Calculated properties

Compound & Symmetry & System & observed & Theory & Remark & Volume [Å³/atom] \\
\hline
HfNiGe$_{2}$ (hafnium nickel germanide) & Pmn2$_{1}$, no. 31 & -3% (100) biaxial strain & - & r2SCAN & - & 15 \\
AsSe & P2$_{1}$/c, no. 14 & - & volume 26.65 Å³/atom (diffraction) & PET-OMAD-S+D3(BJ) (machine-learned potential) & - & 22 \\
C10H10Br6IN2P & C2/m & - & - & HSE06+D3 & - & 17 \\
In5AlP3Sb3 & Amm2 & - & - & BEEF-vdW & - & 26 \\
intermetallic Ir$_{3}$Co$_{4}$ & Imm2, no. 44 & - & - & PBEsol & not the ground state & 12 \\
Tl2Cu3Se4 & Fmmm & - & - & PBEsol & - & 22 \\
intermetallic Ti$_{2}$Ta$_{5}$ & R-3m, no. 166 & +2% uniaxial deformation along [11-20] & - & r2SCAN & - & 18 \\
SrLi$_{4}$Ge$_{3}$ (strontium lithium germanide) & P4/mmm, no. 123 & - & - & r2SCAN & - & 21 \\
intermetallic Ba$_{4}$Ni & Pm-3m, no. 221 & - & - & MS-B86bl & - & 52 \\
VSe & P63/mmc & +1.2% biaxial strain in the (10-10) plane & unstrained VSe (P63/mmc): volume 16.59 Å³/atom (diffraction) & MACE-MPA-0 (machine-learned potential) & not the ground state & 18 \\
Gd$_{2}$Co$_{2}$B$_{3}$C & P1, no. 1 & at 1.5 GPa & - & HSE06 & - & 13 \\
intermetallic TiRh$_{7}$ & Fm-3m, no. 225 & +2% (110) biaxial strain & - & SevenNet-l3i5 (machine-learned potential) & - & 15 \\
Cu2SiSe3 & Cc & +3% biaxial strain in the (100) plane & - & PBEsol & - & 21 \\
SnGe$_{3}$Se$_{4}$ & Pmmm, no. 47 & - & - & r2SCAN & - & 23 \\
HfTiNi$_{2}$Si$_{2}$ (hafnium titanium nickel silicide) & Amm2, no. 38 & - & - & PBEsol & - & 14 \\
LuCuO2 & R-3m & -1.6% uniaxial strain along [1-100] & - & PBEsol & - & 14 \\